[HSE06] BaCuBiTe3 (P-1), Ti substituting for Bi, 1 in 6: theoretical largest energy gap near the Fermi level = 1.394 eV, theoretical HOMO-LUMO energy gap ΔEHL = 1.394 eV, total spin moment ms of the cell = 1 μ_B, maximum local spin moment = 0.989 μ_B
[WC] monoclinic ordered In₀.₅Al₀.₅P₀.₅As₀.₅ (Cm, no. 8): theoretical largest energy gap near the Fermi level = 0.955 eV, theoretical HOMO-LUMO energy gap ΔEHL = 0.955 eV
[B1WC] orthorhombic magnesium germanium nitride: theoretical largest energy gap near the Fermi level = 4.044 eV, theoretical HOMO-LUMO energy gap ΔEHL = 4.044 eV; vs measured: MgGeN2 (Pna21): band gap = 4.28 eV (film, optical transmittance)
[HSE06] Zn7S4Se3 (R3m), P substituting for Se (site 1 of 3), 1 in 9: theoretical largest energy gap near the Fermi level = 2.282 eV, theoretical HOMO-LUMO energy gap ΔEHL = 0.000 eV
[r2SCANh] rocksalt scandium nitride (Fm3̄m, no. 225), yttrium dopant on a scandium site, 1 out of 27: theoretical largest energy gap near the Fermi level = 0.919 eV, theoretical HOMO-LUMO energy gap ΔEHL = 0.919 eV; vs measured: undoped ScN (Fm-3m): band gap = 0.9 eV
[HSE12] tetragonal BaZnSe₂ (P4₂/m, no. 84): theoretical largest energy gap near the Fermi level = 3.192 eV, theoretical HOMO-LUMO energy gap ΔEHL = 3.192 eV
[EV93] hexagonal MoSeTe (P6₃mc, no. 186): theoretical largest energy gap near the Fermi level = 0.845 eV, theoretical HOMO-LUMO energy gap ΔEHL = 0.845 eV
[HISS] trigonal CdHg₃Zn₂S₆ (P3m1, no. 156): theoretical largest energy gap near the Fermi level = 1.621 eV, theoretical HOMO-LUMO energy gap ΔEHL = 1.621 eV
[HSE06] rocksalt lead selenide, platinum dopant on a lead site, with 12.5% platinum: theoretical largest energy gap near the Fermi level = 0.501 eV, theoretical HOMO-LUMO energy gap ΔEHL = 0.501 eV; vs measured: undoped PbSe (Fm-3m): band gap = 0.26 eV (295 K, optical absorption edge)
[N12] Li4SSe (P4/mmm), neutral Se interstitial, 48-atom cell: theoretical largest energy gap near the Fermi level = 2.450 eV, theoretical HOMO-LUMO energy gap ΔEHL = 2.450 eV
[HSE06] tetragonal yttrium orthovanadate (YVO₄) (I4₁/amd, no. 141), platinum dopant on an yttrium site, 1 out of 6: theoretical largest energy gap near the Fermi level = 2.154 eV, theoretical HOMO-LUMO energy gap ΔEHL = 2.154 eV, total spin moment ms of the cell = 1 μ_B, maximum local spin moment = 0.514 μ_B; vs measured: undoped YVO4 (I41/amd): band gap = 3.5 eV
[HSE06] rhombohedral MnNiF₆ (R3̄, no. 148), titanium dopant on a manganese site, 1 out of 4: theoretical largest energy gap near the Fermi level = 3.492 eV, theoretical HOMO-LUMO energy gap ΔEHL = 3.492 eV, total spin moment ms of the cell = 17 μ_B, maximum local spin moment = 2.951 μ_B
[HSE06] HfSiO4 (I41/amd), Re substituting for Si, 25% Re (remark: doubtful): theoretical largest energy gap near the Fermi level = 2.251 eV; vs measured: undoped HfSiO4 (amorphous): band gap = 6.0 eV
[HSE06] Tl2Cr2PbO8 (R-3m): theoretical largest energy gap near the Fermi level = 3.094 eV, theoretical HOMO-LUMO energy gap ΔEHL = 3.094 eV
[HSE06] trigonal magnesium orthosilicate (Mg₂SiO₄) (P3̄m1, no. 164), nickel dopant on a magnesium site (site 2 of 2), 1 out of 12: theoretical largest energy gap near the Fermi level = 5.694 eV, theoretical HOMO-LUMO energy gap ΔEHL = 5.694 eV, total spin moment ms of the cell = 2 μ_B, maximum local spin moment = 1.730 μ_B; vs measured: undoped Mg2SiO4 (forsterite, Pnma): band gap = 8.8 eV
[TASK] orthorhombic NaTlO (Pmmn, no. 59): theoretical largest energy gap near the Fermi level = 1.727 eV, theoretical HOMO-LUMO energy gap ΔEHL = 1.727 eV